We ran r2SCAN+rVV10 on Co₃Si [Pm3̄m] and found that its near-Fermi-level density of states (DOS, window half-width ≈ 0.4 eV) is 0.888 states/eV per atom, its spin polarisation near the Fermi level is -51.06 % and its largest on-site spin moment is 1.550 μB.
We ran r2SCAN+SOC on Nb₉Pd₂₅Au₂ [C2] (distant pair) and found that its near-Fermi-level density of states (DOS, window half-width ≈ 0.4 eV) is 0.496 states/eV per atom.
We ran GGA-PBEsol on the Pd_Ag defect in La₃Rh₂Ag₂Ge₄ [Immm] (substitution level 1/6) (remark: doubtful: it relaxed to a cell whose proportions differ from the given one's by over 8%) and found that its near-Fermi-level density of states (DOS, window half-width ≈ 0.4 eV) is 0.602 states/eV per atom.
When RuZn₄ [I4/m] is calculated with BEEF-vdW, the near-Fermi-level density of states (DOS, window half-width ≈ 0.4 eV) is 0.380 states/eV per atom.
When the Sn_Nb defect in Cr3Si-type Nb₃Si (substitution level 1/24) is calculated with r²SCAN, the near-Fermi-level density of states (DOS, window half-width ≈ 0.4 eV) is 0.789 states/eV per atom.
When the As_N defect in Sc₃InN₂ [P6₃/mmc] (substitution level 1/12) is calculated with GGA-PBEsol (remark: doubtful), the near-Fermi-level density of states (DOS, window half-width ≈ 0.4 eV) is 0.359 states/eV per atom.
We ran HSE on the P_Sb⁰ defect in Ca₂Sc₂Sb₂P [I4/mmm] (supercell of 35 atoms) and found that its near-Fermi-level density of states (DOS, window half-width ≈ 0.4 eV) is 0.433 states/eV per atom.
We ran rMGGAC on AlB2-type CrB₂ [P6/mmm] and found that its near-Fermi-level density of states (DOS, window half-width ≈ 0.4 eV) is 0.334 states/eV per atom, its spin polarisation near the Fermi level is 56.42 % and its largest on-site spin moment is 2.247 μB. In experiments on CrB2 (P6/mmm), the ordered moment is 0.5 μB (hexagonal C32 (AlB2-type), single crystal, for Cr, neutron scattering).
When Ti₃Mo₁₃ [Amm2] is calculated with SOGGA, the near-Fermi-level density of states (DOS, window half-width ≈ 0.4 eV) is 0.634 states/eV per atom.
We ran r²SCAN on a neutral Co-on-Al antisite in Ti2IrCo2PtAl2 [P-4m2] (32-atom cell) and found that its near-Fermi-level density of states (DOS, window half-width ≈ 0.4 eV) is 0.340 states/eV per atom, its spin polarisation near the Fermi level is 73.49 %, its total spin magnetic moment of the cell is 14 μB and its largest on-site spin moment is 2.137 μB.
We ran r²SCAN on the Se_B defect in Nb₃B₂ [P4/mbm] (substitution level 1/12) and found that its near-Fermi-level density of states (DOS, window half-width ≈ 0.4 eV) is 0.292 states/eV per atom.
We ran OFR2 on the Siᵢ⁰ defect in Ca₂Pt₃ZnSi₄ [P4̄m2] (supercell of 40 atoms) and found that its near-Fermi-level density of states (DOS, window half-width ≈ 0.4 eV) is 0.363 states/eV per atom.
We ran GGA-PBEsol on the Vac_Ti⁰ defect in TiVO₄ [Pmc2₁] (supercell of 24 atoms) and found that its near-Fermi-level density of states (DOS, window half-width ≈ 0.4 eV) is 0.009 states/eV per atom, its total spin magnetic moment of the cell is 0.000 μB and its largest on-site spin moment is 0.000 μB.
We ran HSE on Zr substituting for Sc in Sc2Pt5Ge [Pbam] (1 in 8) (remark: doubtful: the cells may differ in a second way, such as a distortion that only some of them made, so their differences needn't come from the stated change) and found that its near-Fermi-level density of states (DOS, window half-width ≈ 0.4 eV) is 0.436 states/eV per atom.
When a neutral Pt-on-Ga antisite (10-fold site) in BaPt2CuGa4 [R-3m] (32-atom cell) is calculated with r²SCAN, the near-Fermi-level density of states (DOS, window half-width ≈ 0.4 eV) is 0.372 states/eV per atom.
When the V_Pt⁰ defect (site 3 of 4) in Ti₂Pt₉Ge [P4/mmm] (supercell of 24 atoms) is calculated with MGGAC (remark: doubtful: the average over energy may be far from the value at the Fermi level itself, and can even change the other way), the near-Fermi-level density of states (DOS, window half-width ≈ 0.4 eV) is 0.407 states/eV per atom.
When Ru₃PtAl₄ [R3̄m] is calculated with GGA-PBEsol, the near-Fermi-level density of states (DOS, window half-width ≈ 0.4 eV) is 0.465 states/eV per atom.
We ran GGA-PBEsol on GdFeSi [P4/nmm] and found that its near-Fermi-level density of states (DOS, window half-width ≈ 0.4 eV) is 0.917 states/eV per atom, its spin polarisation near the Fermi level is -5.25 % and its largest on-site spin moment is 6.863 μB.
We ran rSCAN on the Be_Si defect in A15 V₃Si (substitution level 1/8) and found that its near-Fermi-level density of states (DOS, window half-width ≈ 0.4 eV) is 1.232 states/eV per atom.
When a neutral Al-on-La antisite in LaY2AlC [P4/mmm] (40-atom cell) is calculated with GGA-PBEsol, the near-Fermi-level density of states (DOS, window half-width ≈ 0.4 eV) is 0.586 states/eV per atom.
When the Au_Mo defect (11-fold site) in Mo₃Al₈ [C2/m] (substitution level 1/9) is calculated with r2SCAN+SOC, the near-Fermi-level density of states (DOS, window half-width ≈ 0.4 eV) is 0.251 states/eV per atom.
We ran HSE on the Mn_Fe defect in FeNi₂W [P4/mmm] (doped with 25% manganese) and found that its near-Fermi-level density of states (DOS, window half-width ≈ 0.4 eV) is 0.438 states/eV per atom.
We ran r²SCAN on the Te_Se defect in Co₃Sn₂Se₂ [R3̄m] (substitution level 1/8) and found that its near-Fermi-level density of states (DOS, window half-width ≈ 0.4 eV) is 0.489 states/eV per atom, its spin polarisation near the Fermi level is -31.81 %, its total spin magnetic moment of the cell is 14.15 μB and its largest on-site spin moment is 1.269 μB.
We ran r2SCAN+SOC on the Cu_Pd defect in PdNi₄AlP [P4/mmm] (substitution level 1/4) and found that its near-Fermi-level density of states (DOS, window half-width ≈ 0.4 eV) is 0.317 states/eV per atom.
We ran optB86b-vdW on Fe₅Co₃B₈ [Pmm2] and found that its near-Fermi-level density of states (DOS, window half-width ≈ 0.4 eV) is 0.728 states/eV per atom, its spin polarisation near the Fermi level is -28.69 % and its largest on-site spin moment is 1.183 μB.
We ran r2SCAN+SOC on the V_Te⁰ defect (site 1 of 2) in Rh₂Te [P31m] (supercell of 27 atoms) and found that its near-Fermi-level density of states (DOS, window half-width ≈ 0.4 eV) is 0.942 states/eV per atom.
We ran OFR2 on MoPt₄ [C2/m] and found that its near-Fermi-level density of states (DOS, window half-width ≈ 0.4 eV) is 0.911 states/eV per atom.
When the Cr_Mo defect in Mo₄MnB₂Si [Fmmm] (substitution level 1/16) is calculated with GGA-PBEsol (remark: not the ground state), the near-Fermi-level density of states (DOS, window half-width ≈ 0.4 eV) is 0.658 states/eV per atom, the spin polarisation near the Fermi level is 14.00 %, the total spin magnetic moment of the cell is 8.56 μB and the largest on-site spin moment is 1.851 μB.
When Sb substituting for Ge in MnGaGe [P4/nmm] (1 in 8) is calculated with HSE, the near-Fermi-level density of states (DOS, window half-width ≈ 0.4 eV) is 0.287 states/eV per atom, the spin polarisation near the Fermi level is -4.03 % and the largest on-site spin moment is 4.088 μB.
When Co₂Ir₃Al₅ [C2/m] is calculated with OFR2, the near-Fermi-level density of states (DOS, window half-width ≈ 0.4 eV) is 0.416 states/eV per atom.
When Fe₃CoSi₄ [R3] is calculated with GGA-PBEsol, the near-Fermi-level density of states (DOS, window half-width ≈ 0.4 eV) is 0.780 states/eV per atom, the spin polarisation near the Fermi level is -2.67 % and the largest on-site spin moment is 0.488 μB.
We ran vdW-DF-cx on Pd substituting for V in WV2O6 [P42/mnm] (1 in 8) and found that its near-Fermi-level density of states (DOS, window half-width ≈ 0.4 eV) is 0.483 states/eV per atom, its spin polarisation near the Fermi level is 73.54 %, its total spin magnetic moment of the cell is 11.42 μB and its largest on-site spin moment is 1.635 μB.